formula & space group & case & theory & remark & result & observed \\
\hline
LiB4Ge & Pmmm & neutral B vacancy (site 2 of 2), 24-atom cell, from the pure elements & LDA & doubtful: it includes the strain energy of another functional's geometry & formation energy E$_f$ 1.03 eV & - \\
ScAlN2 & P3m1 & (11-20) surface, 10.0 Å film & HSE06 & - & ionization potential 4.92 eV & - \\
Mo$_2$S$_3$Te & - & isolated sheet & r2SCAN & - & nearest-neighbor distance averaged over all atoms 2.452 angstrom; distance between the outermost atomic planes 3.991 angstrom; a 3.274 angstrom; lattice constant b 11.25 angstrom; average distance d$_{avg}$ from Te to the 3 nearest atoms 2.724 angstrom & - \\
alpha-germanium(II) selenide & Pnma, No. 62 & isolated sheet, 3 layers & GLLB-SC & - & calculated min. direct gap 1.849 eV & GeSe (Pnma): smallest direct gap 1.52 eV (nanostructure, 4 layers, diffuse reflectance) \\
rhombohedral YScO$_3$ (yttrium orthoscandate) & R3c, No. 161 & (11$\bar{2}$0) surface plane, 11.1 Å film & LDA & - & ionization potential 6.26 eV & - \\
monoclinic Bi$_2$Sb$_2$SeS$_3$Te$_2$ & Pm, No. 6 & - & PBE+D3(BJ) & - & mean interlayer spacing ⟨d⟩ 9.488 angstrom & - \\
trigonal AuCoAs$_2$(11$\bar{2}$0) surface & P$\bar{3}$m1, No. 164 & 5.8 Å film & PBE & - & density of electronic states g(E) within roughly 0.2 eV on either side of the Fermi level 0.848 states/eV per atom & - \\
monoclinic zirconium(IV) oxide(001) surface & P2$_1$/c, No. 14 & 10.4 Å film & HSE06@PBE & - & calculated band gap 5.46 eV & bulk ZrO2 (P21/c): band gap 5.5 eV \\
orthorhombic LuSc$_2$TaO$_7$ & C222$_1$, No. 20 & - & MACE-MPA-0 (machine-learned potential) & - & E$_{form}$ -3.52 eV per atom & - \\
SnGeC$_2$ & - & neutral V$_{\mathrm{Ge}}$ defect in a sheet, 32-atom cell & PBE+D3(BJ) & - & E$_{vac}$ − E$_F$ 4.51 eV & - \\
hexagonal NbSe$_2$ (niobium(IV) selenide) & P6$_3$/mmc, No. 194 & isolated sheet, 1 layer & PBE & - & density of electronic states g(E) within roughly 0.2 eV on either side of the Fermi level 0.874 states/eV per atom & - \\
orthorhombic TiPd$_2$Ag(100) surface & Pmmn, No. 59 & 9.2 Å film & optB88-vdW & - & E$_{vac}$ − E$_F$ 4.69 eV & - \\